With r2SCAN, we obtain for rock-salt magnesium selenide (+2.4% uniaxial strain along [001]) a calculated band gap of 2.33 eV. In experiments on unstrained MgSe (zinc blende, F-43m), the band gap is 4.05 eV (300 K).
With HSE06, we obtain for cubic barium aluminum tantalate (Ba2AlTaO6) (#225) a volume of 12.6 Å³/atom.
Calculations on tetragonal ScPd5Sb (#123) with SevenNet-l3i5 (machine-learned potential) yield a volume of 17.6 Å³/atom.
With r2SCAN+D4, we obtain for orthorhombic Ca2MgPAs (#36) a calculated band gap of 1.70 eV.
With PET-OMat-S+D3(BJ) (machine-learned potential), we obtain for Li3Ba2SrP3 (R32) an energy of formation of -0.93 eV/atom.
Calculations on tetragonal SrGa3Al4 (#123) with PET-OMat-S (machine-learned potential) yield a lowest optical phonon at the zone centre (negative if imaginary) of 56.63 cm⁻¹.
Calculations on NiPt2Zn (P4/mmm) (on the lattice of NiCu2Zn) with vdW-DF-C09 (remark: doubtful) yield a mean Fermi velocity of 3.782 10⁵ m/s.
Calculations on tetragonal Cd4RhCu (#97) with PBEsol yield an elastic constant C33 of 90.87 GPa, an elastic constant C44 of 36.79 GPa and a Poisson's ratio (Hill average) of 0.312.
With PBEsol, we obtain for rhombohedral InGa5AlP7 (#160) a calculated smallest direct gap of 1.155 eV.
With SOGGA11, we obtain for tetragonal Au3Zn (#123) a volume of 16.8 Å³/atom. As measured, Au3Zn (Cmce) has a volume of 16.26 Å³/atom (diffraction).
Calculations on hexagonal PtZn2Ge (#194) with HSE06 yield a volume of 16.0 Å³/atom.
With PET-MAD-S 1.6 (machine-learned potential), we obtain for trigonal Ti3Ta3Al2C4 (#164) an energy of formation of -0.80 eV/atom.
With MACE-MPA-0 (machine-learned potential), we obtain for Ba2ScO3 (Immm) (+1.5% uniaxial strain along [001]) an energy relative to the unstrained cell of 1.273 meV/atom and a uniaxial stress, positive in tension of 1.386 GPa.
Calculations on tetragonal MgZnSn2As4 (#82) (on the lattice of MgCdSn2As4) with r2SCANh yield a calculated band gap of 0.71 eV.
With r2SCAN, we obtain for monoclinic Sr6S5Se (#12) (+1.5% biaxial strain in the (001) plane) a lowest optical phonon at the zone centre (negative if imaginary) of 93.80 cm⁻¹.
Calculations on cubic Ag3VTe4 (#215) (+1% biaxial strain in the (110) plane) with HSE06 (remark: without LO-TO splitting) yield a top optical phonon of 271 cm-1.
With MACE-MPA-0 (machine-learned potential), we obtain for monoclinic TaNbRuCu (#10) (remark: without LO-TO splitting) a top optical phonon of 191 cm-1.
Calculations on WSi (P213) with LDA yield an energy of formation of -0.25 eV/atom.
Calculations on Ga3P2As (I-4m2) (-3% biaxial strain in the (001) plane) with GFN1-xTB (tight binding) yield an energy relative to the unstrained cell of 13.85 meV/atom and a mean in-plane stress, positive in tension of -3.357 GPa.
With PBEsol, we obtain for cubic niobium monoxide (NbO) (#221) (+2% biaxial strain in the (110) plane) a density of states within about 0.2 eV of the Fermi level of 0.402 states/eV per atom, an energy relative to the unstrained cell of 14.56 meV/atom and a mean in-plane stress, positive in tension of 9.282 GPa.
With HSE06, we obtain for PdPtNi2GeSi (P4mm) an elastic constant C33 of 360.6 GPa, an elastic constant C44 of 78.34 GPa, a Poisson's ratio (Hill average) of 0.336, a longitudinal speed of sound in a polycrystal of 5.251 km/s, a transverse speed of sound in a polycrystal of 2.612 km/s and an elastic Debye temperature of 371.8 K.
With WC, we obtain for BaSrTe2 (R3m) a hole mass (harmonic mean over directions) of 0.338 m_e and an energy relative to the P4/mmm structure of 37.39 meV/atom.
With PBEsol, we obtain for tetragonal LaAgIn3 (#107) a density of states within about 0.2 eV of the Fermi level of 0.278 states/eV per atom, a shear modulus (Hill average) of 29.51 GPa, a Young's modulus (Hill average) of 77.36 GPa, an elastic constant C11 of 93.17 GPa, an elastic constant C12 of 50.09 GPa and an elastic constant C13 of 55.18 GPa.
With LDA, we obtain for orthorhombic AgPS (#62) (at 4.5 GPa) a density of states within about 0.4 eV of the Fermi level of 0.074 states/eV per atom.